Computed values

compound, space group, theory, volume [Å³ per atom], expt.
tetragonal CoFeBaAs₂, I4̄m2, DFT-r2SCAN, 20.8, -
tetragonal FeRb₂F₇, I4/mmm, r2SCAN+U, 16.1, -
MnCr4GeSe8, F-43m, DFT-r2SCAN, 22.2, -
orthorhombic Ta₃I₇, Cmce, rev-vdW-DF2, 34.5, volume 33.87 Å³/atom (diffraction)
monoclinic MnCoSe₂, Cm, r2SCAN+rVV10, 20.6, -
NaCuNb2S4, P3m1, r2SCANh, 17.0, -
FeTa2O6, Immm, DFT-PBE, 12.4, FeTa2O6 (P42/mnm): volume 11.58 Å³/atom (diffraction)
monoclinic ThCBr, P2₁/c, r2SCAN+rVV10, 23.5, -
trigonal Fe₂Mn₃Se₆, P31m, DFT-r2SCAN, 25.4, -
tetragonal CrFe₂Ge, I4/mmm, DFT-PBE, 11.6, -
MnTeO4, I41md, r2SCAN+U, 11.7, -
antifluorite dirhodium phosphide, -, DFT-r2SCAN, 13.9, volume 13.90 Å³/atom (diffraction)
tetragonal Cu₂BaP₄, I4/mmm, r2SCAN+rVV10, 18.7, -
triclinic UPaO₄Cl₂, P1̄, r2SCAN+rVV10, 19.3, -
rhombohedral Al₂BeSe₄, R3m, HSEsol, 20.8, -
Cs2BaTe2, Cmc21, DFT-PBE, 57.4, -